Simulation summary

Q: What does r2SCAN give for TaNbMo14 in Cmmm?
A: The heat of formation is -0.06 eV/atom.

Task: estimate the r2SCAN result for K2HfSi3O9 in P6_3/m.
Answer: heat of formation -3.08 eV/atom

Task: estimate the r2SCAN result for GeIrTe in P2_1/c.
Answer: heat of formation -0.45 eV/atom

Task: estimate the r2SCAN result for PbGa2O5 in Cmcm.
Answer: heat of formation -1.57 eV/atom

Task: estimate the r²SCAN+rVV10 result for Ba4SI4 in C2/m.
Answer: heat of formation -1.93 eV/atom

Q: What does r2SCAN give for SmCuOTe in P4/nmm?
A: The heat of formation is -2.02 eV/atom.

Q: What does r2SCAN give for Pd7InSn2 in I4/mmm?
A: The heat of formation is -0.46 eV/atom.

Q: What does r²SCAN+rVV10 give for K2Ce2InS6 in C2/m?
A: The heat of formation is -1.70 eV/atom.

Q: What does r2SCAN give for Pd8In2Sn in C2/m?
A: The heat of formation is -0.47 eV/atom.

Q: What does r2SCAN give for LaMgRh2Ga2 in P-3m1?
A: The heat of formation is -0.77 eV/atom.

Task: estimate the r²SCAN+rVV10 result for CsPmTiSe4 in P21/m.
Answer: heat of formation -1.71 eV/atom

Task: estimate the r2SCAN result for Li2AgPtF8 in Cmmm.
Answer: heat of formation -2.06 eV/atom

Q: What does r²SCAN+U give for Ac2MnScO6 in P4/mmm?
A: The heat of formation is -3.42 eV/atom.

Task: estimate the r2SCAN result for SrMgCr2O8 in P-3m1.
Answer: heat of formation -2.39 eV/atom

Q: What does r²SCAN+rVV10 give for KRuHCl6 in P-1?
A: The heat of formation is -1.09 eV/atom.

When P (red) is measured, the formation enthalpy is -17.6 kJ/mol (298.15 K).
Q: What does r²SCAN+rVV10 give for fibrous red P?
A: The heat of formation is 0.00 eV/atom.

Q: What does r2SCAN give for double perovskite Sr2LuNbO6?
A: The heat of formation is -3.40 eV/atom.

Q: What does r²SCAN+rVV10 give for Rb2RuCl5F in I4mm?
A: The heat of formation is -1.74 eV/atom.

Task: estimate the r2SCAN result for Tb2Fe17N3 in R-3m.
Answer: heat of formation -0.27 eV/atom

Q: What does r²SCAN+rVV10 give for KScCl4 in Pbcn?
A: The heat of formation is -2.46 eV/atom.

Q: What does r2SCAN give for TmAuSn in F-43m?
A: The heat of formation is -0.96 eV/atom.

Task: estimate the r2SCAN result for Ti12AuSn3 in Pmmm.
Answer: heat of formation -0.34 eV/atom

Q: What does r2SCAN give for Ca3Ir2Zn3 in Pnma?
A: The heat of formation is -0.44 eV/atom.

Experiment gives KClO3 (P21/m) a formation enthalpy of -397.7 kJ/mol (298.15 K, National Bureau of Standards evaluation of thermochemical measurements).
Q: What does r2SCAN give for high-pressure rhombohedral KClO3?
A: The heat of formation is -0.80 eV/atom.

Q: What does r2SCAN give for Ag3SnBr2F6 in C2/m?
A: The heat of formation is -1.63 eV/atom.

Q: What does r2SCAN give for Li4InF7 in F-43m?
A: The heat of formation is -3.04 eV/atom.

Task: estimate the r²SCAN+U result for Hg5CrO6 in C2/c.
Answer: heat of formation -0.86 eV/atom

Q: What does r²SCAN+U give for Na2GaMoF8 in Cmmm?
A: The heat of formation is -2.92 eV/atom.

Task: estimate the r2SCAN result for BaGdB12 in P4/mmm.
Answer: heat of formation -0.50 eV/atom

Task: estimate the r2SCAN result for LaNiCuGa5 in Imm2.
Answer: heat of formation -0.47 eV/atom

Q: What does r2SCAN give for ZrTiNi2Sn2 in Pm?
A: The heat of formation is -0.65 eV/atom.

Task: estimate the r2SCAN result for ScPdAl in P-62m.
Answer: heat of formation -0.88 eV/atom